triclinic NbSb3O7 (No. 2)
functional: r²SCANh
volume: 15.0 Å³/atom

triclinic Ni8CuF24 (No. 1)
functional: DFT-r2SCAN
volume: 11.1 Å³/atom

orthorhombic Ga3ZnCa4 (No. 25)
functional: DFT-r2SCAN
volume: 25.8 Å³/atom

orthorhombic GaCsSCl2 (No. 62)
functional: DFT-HSE06
volume: 34.2 Å³/atom

cubic UPbK2O6 (No. 225)
functional: DFT-HSE06
volume: 15.0 Å³/atom

Fe5OsBe4Si6 (P4/mmm)
functional: DFT-r2SCAN
volume: 10.1 Å³/atom

ScAlO3 (P63/mmc)
functional: DFT-HSE06
volume: 10.3 Å³/atom
expt.: ScAlO3 (Pnma): volume = 9.30 Å³/atom (293 K, diffraction)

rhombohedral TbPrTe2 (No. 166)
functional: r²SCAN+rVV10
volume: 30.7 Å³/atom

monoclinic PtAg2O3 (No. 8)
functional: r²SCANh
volume: 13.5 Å³/atom

Fe8Co3Ni (P4/mmm)
functional: DFT-r2SCAN
volume: 11.5 Å³/atom

triclinic ReInCsO4Br3 (No. 1)
functional: DFT-HSE06
volume: 33.1 Å³/atom

rhombohedral Mg4Se3S (No. 166)
functional: r²SCAN+rVV10
volume: 19.6 Å³/atom